Calculated properties

r²SCAN predicts that beta-quartz GeO₂ has an average volume per atom of 16.3 Å3/atom. Experiment gives GeO2 (P42/mnm) a volume of 9.26 Å³/atom (diffraction).

PW91 gives GaInPAs (No. 156) (under 4 GPa pressure) (remark: without LO-TO splitting) a maximum zone-center phonon frequency (no LO-TO splitting) of 332 cm⁻¹.

GGA-PBE gives A-type Y2O3 (P-3m1) (+1% biaxial strain in the (0001) plane) an electron effective mass of 0.81 m_0.

GGA-PBE gives ZrHfMg₂Si₂ (No. 164) an E_form of -0.23 eV/atom.

DFT-LDA predicts that wurtzite ZnTe (No. 186) ((0001) in-plane biaxial strain of +3%) has a calculated band gap of 0.88 eV. As measured, ZnTe (P63mc) has a band gap of 2.3 eV (nanostructure, micro-photoluminescence of single nanowires at room temperature).

GGA-PBE gives NiAs₂O₆ (No. 162) (remark: doubtful: it includes the strain energy of another functional's geometry) an E_form of -0.99 eV/atom.

PBE+U gives Ag2CoP2O7 (C2/c) a lattice parameter along the a axis of 16.94 Å, a unit-cell parameter b of 5.053 Å, a c lattice constant of 9.122 Å and an interaxial angle β in the conventional cell of 116.1 deg.

GGA-PBEsol gives B2NAs (R3m) an electronic density of states near the Fermi level (within about 0.2 eV) of 0.058 states/eV per atom.

PET-OMat-S (machine-learned potential) gives SiSn (R3m) (-1.5% biaxial strain in the (0001) plane) an E(ε) − E(0) of 4.073 meV atom⁻¹ and a mean in-plane stress σ_∥ (positive = tensile) of -1.600 GPa.

RPBE gives InGaAs2 (R-3m) an electronic density of states near the Fermi level (within about 0.2 eV) of 0.539 states/eV per atom.

GGA-PBEsol predicts that ZrSi₂O₆ (No. 21) (-2% uniaxial strain parallel to [010]) has an average volume per atom of 17.1 Å3/atom.

SevenNet-l3i5 (machine-learned potential) gives SnAgCoMn (No. 216) (-1.6% uniaxial strain parallel to [111]) an E(ε) − E(0) of 1.261 meV atom⁻¹ and a σ_uniaxial (tensile > 0) of -1.591 GPa.